DFT results

r²SCAN predicts that tetragonal MnReIr₈ (P4/m) has a volume of 14.2 Å³ per atom.

GGA-PBEsol predicts that cubic Cs₂PoI₆ (Fm3̄m) has a volume of 44.7 Å³ per atom. In the lab, it shows a volume of 45.52 Å³/atom (diffraction).

optPBE-vdW gives orthorhombic NbMo₃ (Immm) a volume of 16.4 Å³ per atom.

GGA-PBEsol gives hexagonal ScCuAgAl₃ (P6₃/mmc) a volume of 16.6 Å³ per atom.

r²SCAN predicts that MgCdTe2 (Pmc21) has a volume of 34.5 Å³ per atom.

PET-MAD-S 1.6 (machine-learned potential) predicts that tetragonal NaCuZnSnS₄ (I4̄) has a volume of 22.1 Å³ per atom.

r²SCAN predicts that rhombohedral Ir₃Co₂ (R3̄m) has a volume of 13.1 Å³ per atom.

GGA-PBEsol gives FeSeS (P213) a volume of 13.9 Å³ per atom.

GGA-PBEsol gives hexagonal rubidium nickel tribromide (P6₃/mmc) (remark: not the ground state) a volume of 27.9 Å³ per atom. Measurements on RbNiBr3 (P63/mmc) find a volume of 28.40 Å³/atom (diffraction).

GGA-PBEsol gives monoclinic Ti₂V₂Si₃ (C2/m) a volume of 14.0 Å³ per atom.

HSE06 predicts that monoclinic ordered Sc₀.₇₅Ga₀.₂₅N (C2/m) has a volume of 10.9 Å³ per atom.

r2SCAN+rVV10 predicts that monoclinic CsAgBiCl₆ (C2) has a volume of 34.7 Å³ per atom.

r2SCAN+rVV10 predicts that orthorhombic HfZr₂Co (Cmc2₁) has a volume of 19.4 Å³ per atom.

GGA-PBEsol gives tetragonal Pt₅PdCu₄ (P4/mmm) a volume of 13.6 Å³ per atom.

r2SCAN+D3(BJ) gives AgHS (Aem2) a volume of 18.1 Å³ per atom.

r²SCAN gives hexagonal Sc₃IrRh₂Sn₃ (P6̄2m) a volume of 19.0 Å³ per atom.